Within HSE06, chalcopyrite As2CdGe is found to have a calculated band-gap energy of 0.46 eV. In the lab, it shows a band gap of 0.53 eV.
Within HSE06, Cd3Mg2S3Se2 (space group No. 160) is found to have a calculated band-gap energy of 1.91 eV.
Within HSEsol, β-MoB (space group Cmcm) is found to have a calculated band-gap energy of 0.00 eV. When MoB (Cmcm) is measured, the band gap is 0 eV (β, metallic, no gap).
Within QSGW, K2NiF4-type Ba2O4Sn (under uniaxial strain of +1% in the [001] direction) is found to have a calculated band-gap energy of 5.63 eV.
Within HSE06, Ca3Cu2Mg (space group No. 123) (+1% (100) biaxial strain, out-of-plane dimension fixed) is found to have a calculated band-gap energy of 0.00 eV.
CHf3N3Ti (space group No. 25) (lattice fixed to that of Hf3ZrCN3) was studied in HSE06, where its calculated band-gap energy equals 0.00 eV.
S3Se3SnW2 (space group No. 8) was studied in GW (G0W0@r²SCAN), where its calculated band-gap energy equals 0.72 eV.
Within HSE06, ordered Mg0.5Cd0.5Se (space group No. 26) is found to have a calculated band-gap energy of 2.55 eV.
Within LDA, Ag2HgI4 (space group No. 121) is found to have a calculated band-gap energy of 1.17 eV. When Ag2HgI4 (I-4) is measured, the band gap is 2.45 eV (nanostructure, diffuse reflectance).
Within PBEsol, ZrNi2Si2 (space group I4/mmm) (+1.5% uniaxial strain along [001]) is found to have a calculated band-gap energy of 0.00 eV.
Mg2HfTiO6 (space group R3) was studied in PBEsol+DMFT, where its calculated band-gap energy equals 4.85 eV.
Within PBE0, InLaN3Sc (space group No. 44) (lattice fixed to that of YScInN3) is found to have a calculated band-gap energy of 2.40 eV.